| Compound | Space group | System | Functional | Remark | Result | measured |
|---|---|---|---|---|---|---|
| Pd7Al | I4/mmm, #139 | under biaxial strain of +1.6% in the (001) plane | GFN1-xTB (tight binding) | - | energy relative to the unstrained structure 2.167 meV atom⁻¹; direction-averaged in-plane stress σ_ip (positive for tension) 0.822 GPa | - |
| SnW3S3Se5 | P3m1, #156 | - | HSE06+D3(BJ) | doubtful: the gap is so narrow that the bands may be crossed or inverted | calculated minimum vertical band gap 1.268 eV | - |
| K2PbI4 | Imma, #74 | - | DD-RSH-CAM | - | calculated minimum vertical band gap 2.325 eV | - |
| CuCr2SnO6 | R3, #146 | - | DFT (PBEsol) | - | N(E) within ~0.2 eV of E_F 0.512 states/eV per atom; DOS spin polarization near E_F 100 %; maximum local spin moment 2.719 μ_B | - |
| MnPt5Ga4 | P4/mmm | - | DFT (PBEsol) | - | volume per atom 15 A^3/atom | - |
| BaMnAs | P4/nmm | at 4.5 GPa | DFT (PBEsol) | - | bulk elastic modulus 40 GPa | - |
| C4H3N3 | Pc, #7 | uniaxial strain ∥ [001]: +1.5% | DFT-LDA | - | volume per atom 10 A^3/atom | unstrained C4H3N3 (Pc): volume 10.74 Å³/atom (158 K, diffraction) |
| cubic ZrO2 | Fm-3m | - | SCAN+rVV10 | - | volume per atom 11 A^3/atom | volume 11.34 Å³/atom (diffraction) |
| wolframite-type NiMoO4 | - | +1.6% strain along the [010] axis, no transverse cell relaxation | PBEsol+DMFT | - | largest long-lived d-shell local moment in the paramagnetic state 1.842 μ_B; maximum instantaneous local moment of a d shell 1.891 μ_B | - |
| Ba5Ga6 | P-6m2, #187 | in the unit cell of Ba5Al6 | HSE06 hybrid DFT | - | C33 43.74 GPa; C44 16.75 GPa; Poisson's ratio (Voigt–Reuss–Hill average) 0.200; longitudinal sound velocity v_l (polycrystalline) 3.031 km s⁻¹; transverse elastic wave velocity in the polycrystal 1.856 km s⁻¹; θ_D from elastic constants 191.0 K | - |
| ZrMnRh2 | P4/mmm, #123 | - | PET-OMat-S (machine-learned potential) | - | volume per atom 16 A^3/atom | - |
| CsRb3Gd4O8 | R-3m, #166 | - | DFT (PBEsol) | - | θ_D from elastic constants 329.7 K | - |
| Th3P4-type U3Sb4 | - | under biaxial strain of +1.6% in the (111) plane | DFT (PBEsol) | - | calculated band gap 0.0 eV | - |
| Y3ScAl4O12 | Pm | - | r2SCAN meta-GGA | - | θ_D from elastic constants 760.8 K | - |
| TaNbSi3C5 | P3m1, #156 | +2% strain along the [1-100] axis, no transverse cell relaxation | HSE06 hybrid DFT | - | calculated band gap 0.0 eV | - |
| C2F4 | P21/c, #14 | P = 2 GPa | r2SCAN+D4 | - | calculated band gap 5.6 eV | - |
| YLuSb | P4/nmm, #129 | - | r2SCAN+rVV10 | doubtful: it includes the strain energy of another functional's geometry | E_form -1.0 eV atom⁻¹ | - |
| T′-La2CuO4 | I4/mmm | - | r2SCAN meta-GGA | - | volume per atom 14 A^3/atom | La2CuO4 (Cmce): volume 13.63 Å³/atom (diffraction) |
| Ag12CuAu | Cmmm, #65 | uniaxial strain ∥ [100]: +0.5% | EAM (force field) | - | volume per atom 17 A^3/atom | - |
| K4Ta3NbO12 | Im-3m | -1% biaxial strain in the (111) plane | HSE12 | - | calculated minimum vertical band gap 3.798 eV | - |
| Pt2PdFe3 | P3m1, #156 | - | r2SCAN meta-GGA | - | bulk elastic modulus 202 GPa | - |
| RbNdS2 | R-3m, #166 | [0001]–[11-20] shear strain: +4.5% | PBEsol+SOC | doubtful: the cells may be in different spin or electronic states, so their differences needn't come from the stated change | maximum local spin moment 2.868 μ_B; largest orbital moment magnitude on any atom 1.884 μ_B | - |
| 36H-SiC | - | +4.5% strain along the [0001] axis, no transverse cell relaxation | GFN1-xTB (tight binding) | - | m_e* 0.77 m_e | unstrained SiC (6H, P63mc): electron mass 0.69 m_e |
| MnPd8 | I4/mmm, #139 | - | HLE17 | - | calculated band gap 0.0 eV | - |